Computed values

AM05 gives Ba2Ge2MgO7 (P-42_1m) a calculated Eg of 3.80 eV.
HSE06@PBE gives S3SeZr2 (P3m1) a calculated Eg of 1.27 eV.
LDA (VWN) gives cubic perovskite EuO3Ti a calculated Eg of 0.00 eV.
GLLB-SC gives AsS3Tl3 (R3m) ([0001]–[11-20] shear strain: +2.25%) a calculated Eg of 1.73 eV.
HSE06@PBE gives TeZn (-1% equibiaxial strain in (001)) a calculated Eg of 1.94 eV. Experimentally, unstrained TeZn (sphalerite, F-43m) has a band gap of 2.2 eV.
HSE06@PBE gives Hf3N4 (I-43d) a calculated Eg of 2.99 eV. Measurements on Hf3N4 (cubic (c-Hf3N4), I-43d) find a band gap of 1.8 eV.
DFT-r2SCAN predicts that Na2Ge2Se5 (Cmcm) (-2.4% uniaxial strain along [010]) has a calculated Eg of 1.87 eV.
DFT-PBE predicts that 6H-CSi (P6_3mc) (initial symmetry P63mc, configuration 2) has a calculated Eg of 2.09 eV. In the lab, it shows a band gap of 3.0 eV (6H, indirect).
GW (G0W0@PBEsol) predicts that AlGa3N4 (Pm) has a calculated Eg of 3.70 eV. In experiments on Al0.25Ga0.75N (alloy), the optical gap is 4.2 eV (film, nanostructure, 10 K, approximate absorption edge, waveguide layer in GaN quantum dot heterostructure, photoluminescence excitation).
HSE06@PBE gives MgZnHf2O6 (R3) a calculated Eg of 6.56 eV.
GW (G0W0@PBE) predicts that GeO8Si2Sn (Cmm2) has a calculated Eg of 4.67 eV.
DFT (LDA) predicts that AlC2GeSc4 (P-6m2) (-3% [0001] uniaxial strain) has a calculated Eg of 0.00 eV.
DFT-HSE06 gives MoSe6Sn2 (C2/m) (keeping the MoSn2S6 lattice) a calculated Eg of 0.00 eV.
HSE06@PBE gives NaNbS2 (P6_3/mmc) (-2.4% equibiaxial strain in (10-10)) a calculated Eg of 1.05 eV.
vdW-DF-cx predicts that Ga3NSe3 (P-62m) (at 4.5 GPa) has a calculated Eg of 0.00 eV.
HSE06@PBE gives AlAsGaP (P3m1) (+1% equibiaxial strain in (0001)) a calculated Eg of 1.81 eV.
DFT (LDA) predicts that 2H-AlP (-2.4% equibiaxial strain in (11-20)) has a calculated Eg of 1.27 eV. As measured, unstrained AlP (zincblende, F-43m) has a band gap of 2.45 eV (298 K, indirect).
GW (G0W0@PBE) gives Ge3S4Sn (Pm) a calculated Eg of 1.25 eV. As measured, Ge0.75Sn0.25S (Pnma) has a band gap of 1.4 eV (nanostructure, diffuse reflectance).
PBE0 predicts that LaO8ScTa2 (P2) has a calculated Eg of 6.29 eV.
HSE06@PBE predicts that InNbO4 (Pnna) (on the lattice of BiNbO4) has a calculated Eg of 2.76 eV.
AM05 predicts that CdCl2 (Pnnm) has a calculated Eg of 2.57 eV. In the lab, CdCl2 (phase not stated) shows a band gap of 6.7 eV (35 K, approximate, onset of interband transition above exciton peak, reflectance).
DFT-PBEsol gives Cs2Tl2Br3Cl3 (Fmm2) (+1.6% uniaxial strain along [010], other dimensions held) a calculated Eg of 0.49 eV.
DFT-HSE06 predicts that ScGa2BN4 (P3m1) has a calculated Eg of 3.15 eV.
DFT-PBEsol gives Be2Ge2Pb (P4/nmm) (+3% [100] uniaxial strain) a calculated Eg of 0.00 eV.